Ti3TaNb4Ru8 (P4mm, No. 99) by GGA-PBE → near-Fermi-level density of states (DOS, window half-width ≈ 0.4 eV) 0.789 states/eV per atom
PtFe3 (P4/mmm) by MACE-MPA-0 (machine-learned potential) (remark: without LO-TO splitting) → highest phonon wavenumber at q = 0 (without LO–TO splitting) 239 cm⁻¹
KCoSe2 (C2/c, No. 15) by MACE-MPA-0 (machine-learned potential) (remark: not the ground state) → softest optical mode frequency at q = 0 (negative if unstable) 43.73 cm⁻¹
HfRuWN3 (I4mm) by r²SCAN+rVV10 → near-Fermi-level density of states (DOS, window half-width ≈ 0.2 eV) 0.469 states/eV per atom
ordered W0.5Mo0.5Se2 (P-6m2, No. 187), -0.8% biaxial strain in the (0001) plane by GFN1-xTB (tight binding) (remark: doubtful: it relaxed to a cell whose proportions differ from the given one's by over 8%) → softest optical mode frequency at q = 0 (negative if unstable) 21.45 cm⁻¹
B1 PbS, +1.5% biaxial strain in the (001) plane, other dimensions held by GW (G0W0 from PBE) → theoretical band gap 0.90 eV; vs observed: unstrained PbS (Fm-3m): band gap 0.4 eV (298 K)
CaTiCd4Sb4 (P2/m, No. 10) by r²SCAN (remark: doubtful) → near-Fermi-level density of states (DOS, window half-width ≈ 0.2 eV) 0.119 states/eV per atom
HfZrSi2O8 (I-4m2, No. 119), +2% biaxial strain in the (110) plane by GGA-PBEsol → εzz (z normal to the (110) plane) -2.349 %
Mn3Sn (I4/mmm), +1.2% biaxial strain in the (001) plane by GGA-PBEsol → net magnetization 0.24 μB/atom
InF3 (Pm-3m) by BLYP → G_VRH 32.83 GPa, modulus of elasticity (Hill average) 87.35 GPa, elastic constant C11 219.3 GPa, elastic constant C12 18.95 GPa, elastic constant C44 11.94 GPa
lanarkite-type Pb2MoO5 by GGA-PBEsol → formation energy -1.70 eV atom⁻¹; vs observed: formation enthalpy -1274 kJ/mol (298.15 K, solution calorimetry)
AgCuS (Cmcm, No. 63), +3% biaxial strain in the (001) plane by GGA-PBEsol (remark: doubtful: it relaxed to a cell whose proportions differ from the given one's by over 8%) → softest optical mode frequency at q = 0 (negative if unstable) 28.27 cm⁻¹
TiO2 (P3_221, No. 154) by GGA-PBE → mean atomic volume 20.2 Å^3/atom; vs observed: TiO2 (P42/mnm): volume 10.39 Å³/atom (diffraction)
Al4PAs2Sb (R3m, No. 160), +1% uniaxial strain along [0001] by GGA-PBEsol (remark: without LO-TO splitting) → highest phonon wavenumber at q = 0 (without LO–TO splitting) 416 cm⁻¹
NiFe2S4 (Fd-3m) by PET-OMat-S (machine-learned potential) → mean atomic volume 14.9 Å^3/atom
Ta (Fm-3m) by rSCAN → mean atomic volume 18.6 Å^3/atom; vs observed: Ta (P-421m): volume 18.44 Å³/atom (295 K, diffraction)
MgNi4O8 (R-3m) by GGA-PBEsol → largest atomic spin magnetic moment 1.506 μ_B
Fe8Co5Pd3 (Cmm2, No. 35), -3% biaxial strain in the (001) plane by GGA-PBE → theoretical band gap 0.00 eV
ordered W0.5Mo0.5O3 (Pmma, No. 51) by PET-OMat-S (machine-learned potential) → mean atomic volume 14.3 Å^3/atom
AgNi2Sn (Fm-3m, No. 225) by GGA-PBE → mean atomic volume 14.8 Å^3/atom
In3GaSe3S (P3m1, No. 156) by r²SCAN+D4 → directionally averaged hole effective mass (harmonic mean) 0.250 m0
Na3ScI6 (Fm-3m, No. 225) by GGA-PBEsol → mean atomic volume 39.8 Å^3/atom
Mo2SeTe3 (P3m1), -1.6% uniaxial strain along [0001] by rev-vdW-DF2 → theoretical lowest direct band-gap energy E_dir 0.830 eV
WN (P6_3mc, No. 186), +4.5% biaxial strain in the (0001) plane, other dimensions held by GGA-PBEsol → average nearest-neighbor distance ⟨dNN⟩ 2.022 Å, shortest bond length from N to its first coordination sphere 2.022 Å, maximum first-shell N–neighbour separation r_max 2.106 Å